Simulation summary

1. magnesium cadmium chloride Mg2CdCl6 (space group P-31m): PBE+D3(BJ) formation energy -1.75 eV atom⁻¹
2. normal spinel magnesium orthostannate: r2SCAN+D3(BJ)-ATM vL (polycrystal) 7.255 km s⁻¹, S-wave velocity of the polycrystalline material 3.855 km s⁻¹, Debye temperature from elastic wave velocities 573.7 K [measured: longitudinal speed of sound 6.83 km/s (spinel, polycrystal), transverse speed of sound 3.91 km/s (spinel, polycrystal)]
3. Pb-Bi compound PbBi (space group P4/mmm), (110)-oriented surface, film thickness 10.0 Å: r2SCAN (remark: doubtful: the k-mesh, or the interpolation on it, may be too coarse) DOS within ~0.2 eV of EF 0.608 states/eV per atom
4. tantalum tungsten silicide Ta2WSi6 (space group C222): PW91 calculated band gap 0.00 eV
5. SrH4O3 (space group Pmc21): PBE+D3(BJ) lattice constant a 3.675 Å, b 6.131 Å, c-axis length 6.628 Å, mass per unit volume 3.106 g/cm³, average nearest-neighbor distance 1.196 Å, mean interlayer distance 6.131 Å
6. ordered Hf2Al0.25Ga0.75 (space group P422): SevenNet-l3i5 (machine-learned potential) isotropic shear modulus μ (Hill approximation) 38.69 GPa, Hill-averaged Young's modulus 104.9 GPa, highest zone-center phonon frequency of the computed cell 303.9 cm⁻¹, ΔE_mix vs. I4/mcm Hf2Ga and I4/mcm Hf2Al -6.934 meV/atom, Hill-averaged Poisson ratio 0.355, vL (polycrystal) 3.866 km s⁻¹
7. Ba3N (space group P63/mcm), Hf substituting for Ba, 1 in 18: PET-OMAD-S (machine-learned potential) substitutional energy -0.33 eV
8. Bh CoPt (space group P-6m2): MACE-MPA-0 (machine-learned potential) formation energy -0.04 eV atom⁻¹ [measured: CoPt (P4/mmm): formation enthalpy -25 kJ/mol (thermochemical compilation)]
9. vanadium niobium carbide VNbC2 (space group R-3m), (10-10)-oriented surface, film thickness 3.6 Å: PBE WF 3.85 eV
10. nickel gallium antimonide Ni3Ga2Sb2 (space group C2/m), (001)-oriented surface, film thickness 10.3 Å: PBE WF 4.11 eV
11. Fe-Co-Ni compound FeCoNi (space group P2/m): EAM (force field) lowest Γ-point phonon frequency excluding acoustic modes (imaginary reported as negative) 97.62 cm⁻¹
12. HfSSe (space group C2/m), free-standing 2D crystal, 2-layer: optB88-vdW hole conductivity effective mass (directional harmonic mean) 0.210 m0